Simulation summary

Q: What does PBEsol give for FrKNaBi (space group P-3m1) (on the lattice of FrKNaSb)?
A: The bulk modulus B is 14 GPa.

Task: estimate the SevenNet-l3i5 (machine-learned potential) result for ErLi2Au3 (space group P4/mmm) (remark: not the ground state).
Answer: bulk modulus B 65 GPa

Q: What does r2SCAN give for tetragonal intermetallic Hf5Pt4Au (space group P4/mmm)?
A: The bulk modulus B is 182 GPa.

Task: estimate the r2SCAN result for monoclinic intermetallic Ag4Au5Cu (space group P2/m).
Answer: bulk modulus B 127 GPa

Task: estimate the SevenNet-0 (machine-learned potential) result for SrIn4Ge3 (space group P4/mmm).
Answer: bulk modulus B 39 GPa

Task: estimate the PBEsol result for FeB-type HfSi.
Answer: bulk modulus B 162 GPa

Task: estimate the PET-OMAD-S (machine-learned potential) result for orthorhombic scandium yttrium gallium nitride ScY2Ga2N5 (space group Imm2).
Answer: bulk modulus B 138 GPa

Q: What does PET-OMat-S (machine-learned potential) give for trigonal intermetallic Ti2Mn4Al3 (space group P-3m1)?
A: The bulk modulus B is 146 GPa.

Q: What does PET-OMAD-S+D3(BJ) (machine-learned potential) give for AgNa4Cl5 (space group Immm)?
A: The bulk modulus B is 36 GPa.

Task: estimate the MACE-MPA-0 (machine-learned potential) result for BaSr2S3 (space group C2/c).
Answer: bulk modulus B 45 GPa

Task: estimate the MACE-MPA-0 (machine-learned potential) result for LaCoPb (space group P4/nmm).
Answer: bulk modulus B 54 GPa

In experiments on ZnWO4 (P2/c), the bulk modulus is 153 GPa (ultrasonic velocities).
Q: What does PET-OMAD-S (machine-learned potential) give for monoclinic ZnWO4?
A: The bulk modulus B is 153 GPa.

Q: What does HSE06 give for tetragonal intermetallic SrCa4Mg (space group P4/mmm)?
A: The bulk modulus B is 17 GPa.

Q: What does EAM (force field) give for rhombohedral intermetallic Co4NiCu3 (space group R-3m)?
A: The bulk modulus B is 158 GPa.

Task: estimate the PBEsol result for tetragonal intermetallic MnCr3Ga4 (space group P4/mmm).
Answer: bulk modulus B 143 GPa

Q: What does PET-OMat-S (machine-learned potential) give for orthorhombic intermetallic Sc3CoAg2 (space group Cmmm)?
A: The bulk modulus B is 85 GPa.

Q: What does PET-OMAD-S (machine-learned potential) give for MgCu2GeSe4 (space group I-4)?
A: The bulk modulus B is 62 GPa.

Q: What does PET-OMat-S (machine-learned potential) give for tetragonal calcium copper zinc germanide CaCuZnGe2 (space group I-4m2)?
A: The bulk modulus B is 69 GPa.

Task: estimate the HSE06 result for orthorhombic intermetallic Au6PbBi (space group Pmm2).
Answer: bulk modulus B 86 GPa

Q: What does PBEsol give for rhombohedral intermetallic Sc4RuPd2Zn (space group R-3m)?
A: The bulk modulus B is 118 GPa.

Q: What does r2SCAN give for spinel MgCo2O4?
A: The bulk modulus B is 218 GPa.

Q: What does LDA give for cubic Ba2BiAsO6 (space group Fm-3m)?
A: The bulk modulus B is 145 GPa.

Task: estimate the rev-vdW-DF2 result for rhombohedral H4GeNCl3 (space group R3) (on the lattice of H4SnNCl3).
Answer: bulk modulus B 6 GPa

Task: estimate the PBEsol result for orthorhombic intermetallic UBi2 (space group Pnma).
Answer: bulk modulus B 67 GPa